Calculated properties

Pd8Ga2Si (C2/m) | r²SCAN | optical reflectivity R at 450 nm: 50 % | optical reflectivity R at 550 nm: 57 % | optical reflectivity R at 633 nm: 59 % | optical reflectivity R at 650 nm: 59 %
LaMoO4Br (Pc) | r²SCAN | mean atomic volume: 16.7 Å³/atom
Tl2NpBr2Cl4 (C2/m) | r2SCAN+U | mean atomic volume: 32.9 Å³/atom
Sr2Cu3SnGe4 (P-4m2) | r²SCAN | E_f: -0.33 eV atom⁻¹
Ba5IrSb2 (Pnma) | HSE | calculated band gap: 0.00 eV
Ga2O3 (Cmc21) | r²SCAN | mean atomic volume: 14.3 Å³/atom [experiment: Ga2O3 (C2/m): volume = 10.44 Å³/atom (273 K, diffraction)]
InPuSn2Cl8 (P-1) | r2SCAN+rVV10 | modulus of the Pu atomic spin moment with SO coupling: 4.55 μ_B | spin contribution to the total magnetic moment with SOC: 4.85 μB per formula unit
NaTlZnI4 (P2_1/m) | r2SCAN+rVV10 | formation energy relative to the convex hull: 23 meV/atom | cohesive energy: 2.47 eV atom⁻¹ | mass density: 5.16 g/cm3 | ΔHf (incl. SOC): -0.860 eV atom⁻¹
Cs2UCl7 (C2/c) | r2SCAN+U | average Bader charge of Cs: 0.90 e | average Bader charge of U: 2.57 e | average Bader charge of Cl: -0.62 e
Ba3CaPt8 (R3m) | r²SCAN | E_f: -0.88 eV atom⁻¹
thomsenolite (NaCaAlF6·H2O) | r²SCAN | E_f: -3.14 eV atom⁻¹
La2HfPt4Si3 (P-4m2) | r²SCAN | closest Pt–Si contact distance: 2.41 Å | closest Hf–Pt contact distance: 2.62 Å | closest La–Pt contact distance: 3.28 Å
LaYBr6 (C2/m) | r2SCAN+rVV10 | in-plane effective electron mass m*e,∥: 2.5 m0 | n-type DOS effective mass: 1.8 m0 | effective DOS Nc (T = 300 K): 6.3e+19 per cm³ | CB1–CB2 separation: 0.17 eV | hole effective mass mh*: 2.9 m0 | hole eff. mass (in-plane): 2.5 m0
SrNiZn3 (Cmcm) | r²SCAN | C_abs/V of a small sphere in water (400–700 nm): 18 μm²/μm³ | C_abs/V of a small sphere in water (700–1350 nm): 5.2 μm²/μm³
La3Ag3Au (Imm2) | r²SCAN | DOS(EF): 0.81 per eV per atom
Zr3Pd2PtZn3 (P-62m) | r²SCAN | number of electrons in occupied 4d states per Zr atom: 3.2 | centre of gravity of the occupied Zr 4d states with respect to the Fermi energy: -2.27 eV | number of electrons in occupied 4d states per Pd atom: 9.2 | centre of gravity of the occupied Pd 4d states with respect to the Fermi energy: -4.00 eV | number of electrons in occupied 5d states per Pt atom: 9.1 | centre of gravity of the occupied Pt 5d states with respect to the Fermi energy: -3.69 eV
Na3LiAt4 (Cmmm) | r2SCAN+rVV10 | E_f: -1.23 eV atom⁻¹
VMo4 (C2/m) | r²SCAN | second-order elastic constant C44: 126 GPa | second-order elastic constant C55: 140 GPa | second-order elastic constant C66: 121 GPa | second-order elastic constant C15: 18.6 GPa | second-order elastic constant C25: -32.7 GPa | second-order elastic constant C35: 13.1 GPa
ScTiPt2 (Pmma) | r²SCAN | average Bader charge of Sc: 1.61 e | average Bader charge of Ti: 1.53 e | average Bader charge of Pt: -1.57 e
CaPtGeO6 (P-31c) | r²SCAN | calculated Eg (direct): 0.39 eV | calculated band gap including spin-orbit coupling: 0.00 eV
CaAl2Si2 (P-3m1) | r²SCAN | real dielectric function ε1(633 nm): 21 | imaginary part of the dielectric constant at a wavelength of 633 nm: 7.9
BaSrBiFeO6 (F-43m) | r²SCAN | Curie-Weiss temperature θCW: -621 K
Ni4GeSi (Pnma) | r²SCAN | DOS(EF): 0.22 per eV per atom
Ca3Rh4Ga2 (C2/m) | r²SCAN | optical reflectivity R at 450 nm: 52 % | optical reflectivity R at 550 nm: 50 % | optical reflectivity R at 633 nm: 53 % | optical reflectivity R at 650 nm: 53 %
Sc2MgZr4 (Cmmm) | r²SCAN | real dielectric function ε1(633 nm): -2.9 | imaginary part of the dielectric constant at a wavelength of 633 nm: 20
Nb3V8Sb (P3m1) | r²SCAN | hyperbolic bandwidth: 0.00 eV | avg. Im ε_inter for λ from 800 to 2500 nm: 56
Ca5Ge2P (Pbam) | r²SCAN | optical reflectivity R at 450 nm: 43 % | optical reflectivity R at 550 nm: 42 % | optical reflectivity R at 633 nm: 40 % | optical reflectivity R at 650 nm: 40 %
Mg3GaAs3 (Pnma) | r²SCAN | Vzz(Ga): 2.22 ×10²¹ V/m² | EFG asymmetry parameter η at the Ga site: 0.05 | magnitude of CQ(Ga): 9.20 MHz | highest-frequency Ga NQR line: 4.60 MHz
ScTaNi2Sn2 (Pmn2_1) | HSE | calculated Eg (direct): 0.55 eV | calculated band gap including spin-orbit coupling: 0.44 eV | calculated smallest same-k valence-to-conduction gap with SOC: 0.53 eV
C14H16B2FeO4 (C2/m) | r2SCAN+rVV10 | effective mass of electrons at an angle of 2° to the normal of the ab plane: 1.4 m0 | electron effective mass along a direction 2° from [100]: 8.0 m0
Tl2MnSb2Se6 (C2/m) | r2SCAN+rVV10 | Vzz(Sb): -0.65 ×10²¹ V/m² | EFG asymmetry parameter η at the Sb site: 0.49 | magnitude of CQ(Sb): 8.51 MHz | highest-frequency Sb NQR line: 2.45 MHz
MgAl (Cmcm) | r²SCAN | E_f: 0.02 eV atom⁻¹